Calculated properties

We ran rSCAN on lutetium aluminum oxide (LuAlO$_3$) [R3c] ((0001) in-plane biaxial strain of +0.8%) and found that its hole mass (harmonic mean over directions) is 0.921 m_e. We ran DFT-PBEsol on YbMn2SbBi [P3m1] (+0.8% uniaxial strain along [0001]) and found that its volume is 24.6 Å³ per atom. When intermetallic Fe$_2$CoMn [P4/mmm] (using the Fe$_2$CoPd cell parameters) is calculated with WC, the density of states within about 0.2 eV of the Fermi level is 1.190 states/eV per atom, the mean Fermi velocity is 2.430 10⁵ m/s, the spin polarisation near the Fermi level is 26.03 % and the largest spin moment on one atom is 2.571 μB. When tin iron germanide (SnFeGe) [Ima2] (ISPIN = 1) is calculated with DFT (LDA), the volume is 15.3 Å³ per atom. We ran DFT (LDA) on magnesium scandium gallium oxide (MgScGaO$_4$) [R3m] ((0001) in-plane biaxial strain of -0.8%) and found that its electron effective mass is 0.41 electron masses. We ran PBE+D3(BJ) on niobium tungsten selenide (NbWSe$_4$) [P-6m2] and found that its volume is 20.4 Å³ per atom. We ran DFT-PBEsol on Zr3Al3C5 [P63/mmc] and found that its density of states within about 0.4 eV of the Fermi level is 0.095 states/eV per atom. When Cu (Fm-3m) is measured, the volume is 11.83 Å³/atom (diffraction). We ran optB86b-vdW on Cu [Fm-3m] and found that its volume is 11.7 Å³ per atom. When YLuV2O8 [I-4m2] (+3% biaxial strain in the (001) plane) is calculated with DFT-PBE, the lattice constant a is 7.312 Å, the lattice constant c is 6.174 Å, the density is 4.967 g/cm³, the mean distance to the nearest neighbour is 1.830 Å, the shortest distance from O to its first shell of neighbours is 1.722 Å and the longest distance from O to its first shell of neighbours is 1.724 Å. We ran LAK on yttrium gallium aluminum nitride (YGaAl$_2$N$_4$) [C2/m] ([100] axis strained uniaxially by -1%) (remark: doubtful: it relaxed to a cell whose proportions differ from the given one's by over 8%) and found that its hole mass (harmonic mean over directions) is 0.491 m_e, its energy relative to the unstrained cell is 1.288 meV/atom and its uniaxial stress, positive in tension is -3.615 GPa. Measurements on SnV3 (A15, Pm-3n) find a band gap of 0 eV (a metal, no gap). When D019 SnV$_3$ [P6$_3$/mmc] is calculated with LAK, the calculated band gap is 0.00 eV. We ran DFT-PBEsol on HfLaNO$_2$ [I2$_1$2$_1$2$_1$] and found that its electron effective mass is 0.64 electron masses. When arsenopyrite FeAsS ((100) in-plane biaxial strain of -4.5%) is calculated with DFT-r2SCAN (remark: doubtful), the electron effective mass is 1.99 electron masses. When intermetallic TiAgAl$_2$ [P4/mmm] is calculated with DFT-PBE, the density of states within about 0.2 eV of the Fermi level is 0.498 states/eV per atom and the mean Fermi velocity is 4.489 10⁵ m/s. When ReNbS$_2$Te$_2$ [P-6m2] (pressure: 2 GPa) is calculated with PBE+D3(BJ), the calculated band gap is 0.00 eV. When potassium nickel oxide (K$_2$NiO$_2$) [I4/mmm] ((001) in-plane biaxial strain of -3%) is calculated with DFT-r2SCAN, the calculated band gap is 1.41 eV. When BaSrZr2O6 [P4/mmm] is calculated with DFT-PBE, the electron effective mass is 0.51 electron masses. When Co$_2$Ti$_2$GeSi [P-6] is calculated with SCAN (remark: doubtful: it includes the strain energy of another functional's geometry), the formation energy is -0.71 eV per atom. We ran DFT-PBE on tantalum bismuth vanadium oxide (TaBiV$_2$O$_{10}$) [Pm] (pressure: 4 GPa) and found that its volume is 13.6 Å³ per atom. We ran DFT-r2SCAN on H$_2$SiMoO$_6$ [R-3] and found that its volume is 7.5 Å³ per atom. When indium gallium aluminum antimonide (In$_2$GaAlSb$_4$) [Pmm2] is calculated with DFT (LDA), the calculated smallest direct gap is 0.157 eV. Experiment gives YLiCs2Cl6 (Fm-3m) a band gap of 7.5 eV (estimate from optical spectroscopy). We ran HSE03 on elpasolite YLiCs$_2$Cl$_6$ and found that its calculated band gap is 6.12 eV. We ran rev-vdW-DF2 on ordered Zr$_{1.5}$Ti$_{0.5}$N [Pm] ((010) in-plane biaxial strain of +2.4%) and found that its calculated band gap is 0.00 eV. We ran PET-OMat-S (machine-learned potential) on MgCd5S6 [P31m] (+3% uniaxial strain along [0001]) and found that its volume is 25.9 Å³ per atom. When lithium lutetium chloride (Li$_2$LuCl$_5$) [I4/m] ([110] axis strained uniaxially by -2.25%) is calculated with DFT-r2SCAN (remark: doubtful), the hole mass (harmonic mean over directions) is 1.206 m_e. When ZrSi2O6 [C222] (+1.2% biaxial strain in the (001) plane) is calculated with DFT-PBE, the electron effective mass is 0.65 electron masses. When CuZrSiAs [P4/nmm] ((001) in-plane biaxial strain of +1%) is calculated with PET-OMAD-S (machine-learned potential), the energy relative to the unstrained cell is 2.243 meV/atom and the mean in-plane stress, positive in tension is 2.279 GPa. When strontium calcium tantalum oxide (Sr$_2$CaTa$_3$O$_9$) [Cmmm] is calculated with DFT (LDA), the density of states within about 0.4 eV of the Fermi level is 0.217 states/eV per atom. When copper chromium oxide (CuCrO$_2$) [C2/m] ((001) in-plane biaxial strain of -0.5%) is calculated with DFT-PBEsol, the electron effective mass is 0.91 electron masses. When intermetallic Fe$_6$PtCu [P4/mmm] is calculated with PET-OMat-S (machine-learned potential) (remark: without LO-TO splitting), the highest zone-center phonon is 277 cm⁻¹. When ordered Si$_{0.625}$Ge$_{0.375}$ [P-43m] (pressure: 1.5 GPa) is calculated with DFT-HSE06, the calculated band gap is 1.01 eV. We ran DFT-PBEsol on potassium sodium selenide (K$_5$NaSe$_3$) [P-62m] (remark: without LO-TO splitting) and found that its highest zone-center phonon is 244 cm⁻¹.